Computed values

According to AM05, a Si-on-In substitution in trigonal InAl3As4 in #156 (1/4 substitution) has a theoretical widest gap near the Fermi level of 0.950 eV and a theoretical gap between filled and empty levels of 0.000 eV. According to optPBE-vdW, an I-on-Te substitution (site 1 of 3) in tetragonal MgCd5Te6 in #115 (1/12 substitution) has a theoretical widest gap near the Fermi level of 0.717 eV and a theoretical gap between filled and empty levels of 0.000 eV. According to r2SCAN, a neutral Ac interstitial in NaAcTe2 in R-3m (28-atom cell) (remark: doubtful: a label or description may not fit the structure that was computed) has a theoretical widest gap near the Fermi level of 1.773 eV. At the DD-r2SCANH level, a C-on-N substitution (site 2 of 4) in rhombohedral In2GaAl3N6 in #146 (1/24 substitution) (remark: doubtful) shows a theoretical widest gap near the Fermi level of 1.657 eV. According to sX-LDA, a P-on-C substitution (site 2 of 2) in monoclinic AgC2O2 in #14 (x_P = 6.25%) (remark: doubtful) has a theoretical widest gap near the Fermi level of 1.303 eV. At the DD-r2SCANH level, a Sr-on-Ba substitution in orthorhombic BaYAgTe3 in #63 (1/6 substitution) shows a theoretical widest gap near the Fermi level of 1.786 eV and a theoretical gap between filled and empty levels of 1.786 eV. According to GAM, P substituting for C in CsCuC2 in P42/mmc (1 in 16) has a theoretical widest gap near the Fermi level of 1.439 eV and a theoretical gap between filled and empty levels of 0.019 eV. At the PBEsol level, a neutral Ge antisite on the Si site (site 1 of 5) in triclinic Sn2Si5Ge7 in #1 (supercell of 28 atoms) shows a theoretical widest gap near the Fermi level of 0.238 eV and a theoretical gap between filled and empty levels of 0.238 eV. At the DD-r2SCANH level, a neutral Fe monovacancy in NaFeGe2O6 pyroxene (supercell of 40 atoms) (remark: not the ground state; doubtful) shows a theoretical widest gap near the Fermi level of 1.547 eV. According to r2SCAN+rVV10, a Se-on-O substitution (6-fold site) in orthorhombic CsNaTiO3 in #63 (1/24 substitution) has a theoretical widest gap near the Fermi level of 3.291 eV and a theoretical gap between filled and empty levels of 3.291 eV. At the PBEsol level, a S-on-Se substitution (next to 3 Cd and 1 Mg) in tetragonal MgCd6ZnSe8 in #119 (1/16 substitution) shows a theoretical widest gap near the Fermi level of 0.753 eV and a theoretical gap between filled and empty levels of 0.753 eV. According to HSE06, a neutral F monovacancy in rhombohedral FrRuF6 in #166 (supercell of 24 atoms) has a theoretical widest gap near the Fermi level of 1.645 eV, a theoretical gap between filled and empty levels of 1.645 eV, a net spin moment of the cell of 8 μB and a largest spin moment on one atom of 1.897 μB. At the DD-r2SCANH level, a neutral O vacancy (4-fold site) in CaWO4 in P2/c (24-atom cell) (remark: doubtful) shows a theoretical widest gap near the Fermi level of 3.099 eV. According to LDA, trigonal Cd4SSe3 in #156 has a theoretical widest gap near the Fermi level of 0.346 eV and a theoretical gap between filled and empty levels of 0.346 eV. At the r2SCANh level, tetragonal Ga4GeSb2Te in #121 shows a theoretical widest gap near the Fermi level of 1.038 eV and a theoretical gap between filled and empty levels of 1.038 eV. According to HSE06, InAl5As4Sb2 in P3m1 (remark: doubtful) has a theoretical widest gap near the Fermi level of 0.249 eV. At the HSE06 level, Re substituting for Al (4-fold site) in θ-Al2O3 in C2/m (12.5% Re) shows a theoretical widest gap near the Fermi level of 2.551 eV, a theoretical gap between filled and empty levels of 2.551 eV and a net spin moment of the cell of 2 μB. In experiments on undoped Al2O3 (θ, C2/m), the band gap is 7.4 eV. At the r2SCAN+D4 level, a Bi-on-Te substitution (site 1 of 2) in trigonal Mg3Zn3Se4Te2 in #156 (1/6 substitution) (remark: doubtful: the moment doesn't fit the electron count, so bands are partly filled on this k-mesh) shows a theoretical widest gap near the Fermi level of 0.652 eV and a theoretical gap between filled and empty levels of 0.000 eV. According to rev-vdW-DF2, Hg substituting for Tl in KTlSe2 in I4/mcm (1 in 8) has a theoretical widest gap near the Fermi level of 1.053 eV and a theoretical gap between filled and empty levels of 0.000 eV. According to GW (G0W0@r2SCAN), neutral H at an interstitial site in orthorhombic SrSc2TiO6 in #31 (supercell of 40 atoms) has a theoretical widest gap near the Fermi level of 3.258 eV and a theoretical gap between filled and empty levels of 1.866 eV. At the OFR2 level, orthorhombic silver thiophosphate in #31 shows a theoretical widest gap near the Fermi level of 1.111 eV and a theoretical gap between filled and empty levels of 1.111 eV. As measured, it has an optical gap of 2.43 eV (at room temperature, by diffuse reflectance). According to HSE06, rhombohedral AgNCO in #160 has a theoretical widest gap near the Fermi level of 3.384 eV and a theoretical gap between filled and empty levels of 3.384 eV. According to HISS, a Cd-on-Zn substitution in orthorhombic Sr2ZnS3 in #62 (1/8 substitution) has a theoretical widest gap near the Fermi level of 3.801 eV and a theoretical gap between filled and empty levels of 3.801 eV. According to PBEsol, a Te-on-P substitution in tetragonal Ga4PAsSb2 in #82 (1/4 substitution) has a theoretical widest gap near the Fermi level of 0.250 eV and a theoretical gap between filled and empty levels of 0.000 eV.